First-principles data

At the PBEsol level, the point defect Li_Ag in tetragonal AgGa₂Se₄ (P4̄2m) (1 out of 4) shows an electronic density of states near the Fermi level (within about 0.4 eV) of 0.402 states/eV per atom.
At the AM05 level, monoclinic Nb₂V₅Mo₅ (C2/m) shows an electronic density of states near the Fermi level (within about 0.4 eV) of 0.933 states/eV per atom.
At the PBEsol level, monoclinic ordered Mg₀.₅Cd₀.₅Te₀.₅S₀.₅ (Cm) shows a Debye temperature from elastic wave velocities of 201.9 K.
At the LDA level, the (112̄0) face of hexagonal ordered Mg₂IrGe₀.₅Si₀.₅ (P6̄m2) (10.5 Å thick film) (remark: doubtful: it includes the strain energy of another functional's geometry) shows a surface energy γ of 1.60 J/m^2.
According to r2SCAN, a sheet of ordered InSe₀.₅S₀.₅ has a lattice constant a of 3.960 Å, a b of 6.849 Å and a height difference Δz between the highest and lowest atoms of 5.414 Å.
According to HSE06, the (100) face of orthorhombic ScTaO₄ (Pmn2₁) (5.9 Å thick film) has a calculated lowest direct bandgap of 5.851 eV.
At the PBEsol level, the neutral point defect Geᵢ in monoclinic GeSi₁₃ (Cm) (simulation box of 28 atoms) shows a largest displacement of a host atom of 0.189 Å.
At the PET-OMat-S (machine-learned potential) level, orthorhombic MoRh₂ (Pnma) shows a volume per atom of 14.5 Å^3/atom.
According to HSE06, monoclinic TaSiC₂ (Cm) (remark: doubtful: it includes the strain energy of another functional's geometry) has a formation energy from the elements of 0.00 eV/atom.
At the HSE06 level, the neutral point defect V_Cu (site 1 of 2) in monoclinic CaPd₆Cu₆ (C2/m) (simulation box of 26 atoms) (remark: doubtful: the average over energy may be far from the value at the Fermi level itself, and can even change the other way) shows an electronic density of states near the Fermi level (within about 0.4 eV) of 0.222 states/eV per atom.
At the r2SCAN level, a (001) film of BaCuSe₂ (film thickness ~9 Å, plane indexed on the ordered lattice, S replacing the outermost Se atoms) shows an electronic density of states near the Fermi level (within about 0.2 eV) of 0.306 states/eV per atom.
At the HISS level, the (010) face of orthorhombic V₃C (Pnma) (6.5 Å thick film) (remark: doubtful: it includes the strain energy of another functional's geometry) shows a surface energy γ of 2.75 J/m^2.
At the PET-OMat-S (machine-learned potential) level, Sn substituting for Bi in Ca2BiSbO6 (R3) (1 in 4) shows a substitution energy of -0.06 eV.
According to PET-OMAD-S (machine-learned potential), rhombohedral SrIrZn₂ (R3̄m) has a formation energy from the elements of -0.27 eV/atom.
At the HSEsol level, Sc6GeTe5 (C2/m) shows an electronic density of states near the Fermi level (within about 0.4 eV) of 0.443 states/eV per atom.
At the HISS level, Ta4Nb (I4/m) shows a calculated Eg of 0.00 eV.
According to PBEsol, the neutral point defect V_Mo in tetragonal ordered W₀.₅Mo₀.₅Al (P4mm) (simulation box of 32 atoms) has an electronic density of states near the Fermi level (within about 0.4 eV) of 0.504 states/eV per atom.
At the PBEsol level, the (112̄0) face of trigonal PbCd₂STe₂ (P3m1) (4.7 Å thick film) shows a surface energy γ of 0.21 J/m^2.
In experiments on FeF2 (rutile, P42/mnm), the ordered moment is 3.93 μB (single crystal, for Fe, high-energy nonresonant magnetic x-ray diffraction). According to PBEsol, monoclinic FeF₂ (C2/m) (remark: not the ground state) has an electronic density of states near the Fermi level (within about 0.2 eV) of 0.516 states/eV per atom, a degree of spin polarisation around EF of -100 % and a maximum atom-resolved spin moment of 3.530 μB.
At the HSE06 level, orthorhombic Pb₃CdS₄ (Imm2) shows a calculated maximum bandgap in the neighbourhood of the Fermi energy of 1.483 eV and a calculated E_gap (HOMO-LUMO) of 1.483 eV.
At the rVV10 level, the point defect As_Se (next to 3 W) in orthorhombic W₃ReSe₄Te₄ (Imm2) (25% As-doped) shows a lattice constant a of 3.481 Å, a b of 27.16 Å, a unit cell dimension c of 6.021 Å, an avg. dopant–NN distance (3 neighbors) of 2.575 Å and a volume change per atom of -1.604 %.
According to r2SCAN, the point defect Cd_Ga (5-fold site) in orthorhombic Ba₂ZnGa₃Al₄ (C222) (1 out of 9) has a lattice constant a of 6.395 Å, a b of 6.408 Å, a unit cell dimension c of 11.13 Å, an avg. dopant–NN distance (5 neighbors) of 2.780 Å and a volume change per atom of 1.296 %.
According to WC, the neutral point defect V_Y (site 1 of 2) in orthorhombic YScN₂ (Pmmm) (simulation box of 24 atoms) (remark: doubtful: the moment doesn't fit the electron count, so bands are partly filled on this k-mesh) has a net magnetic moment of the simulation cell (spin only) of 0.613 μB and a maximum atom-resolved spin moment of 0.173 μB.
According to PBEsol, AuCu5Sn5Bi (P1) has an electronic density of states near the Fermi level (within about 0.4 eV) of 0.372 states/eV per atom.
According to r²SCAN+rVV10, the (110) face of monoclinic Ta₂SnO₆ (C2/m) (10.6 Å thick film) has an E_vac − E_VBM of 7.38 eV.
According to HSE06, the neutral point defect V_Ba in orthorhombic BaPtAl₂ (Cmcm) (32-atom supercell, referenced to the pure elements) (remark: doubtful: it includes the strain energy of another functional's geometry) has an energy of formation of 2.38 eV.
According to PET-MAD-S 1.6+D3(BJ) (machine-learned potential), triclinic Cd₆Hg₁₂Zn₃Te₁₉I₂ (P1) (well-separated dopants) (remark: doubtful: the cells may differ in a second way, such as a distortion that only some of them made, so their differences needn't come from the stated change) has a defect–defect interaction energy (negative if attractive) of -0.025 eV.
According to HSE06, the (110) face of monoclinic K₂HgTe₂ (C2/m) (14.6 Å thick film) has a calculated lowest direct bandgap of 2.464 eV.
According to r²SCAN+SOC, the neutral point defect In_Ti (15-fold site) in orthorhombic Ti₃InN (Cmmm) (simulation box of 30 atoms) has an electronic density of states near the Fermi level (within about 0.4 eV) of 0.627 states/eV per atom.
According to PBEsol, the neutral point defect Au_S in cubic Mn₂AuS₄ (Fd3̄m) (28-atom supercell, referenced to the pure elements) has an energy of formation of 2.12 eV.
According to r2SCAN, the (110) face of monoclinic ScPd₆Ga₂ (C2/m) (7.7 Å thick film) has an electronic density of states near the Fermi level (within about 0.2 eV) of 0.493 states/eV per atom.
At the r²SCAN+D3(BJ) level, the point defect Sc_Zr in triclinic Hf₂ZrS₄Se₂ (P1) (1 out of 4) shows a lattice constant a of 3.681 Å, a b of 5.927 Å, a unit cell dimension c of 9.732 Å, an avg. dopant–NN distance (6 neighbors) of 2.610 Å and a volume change per atom of -1.310 %.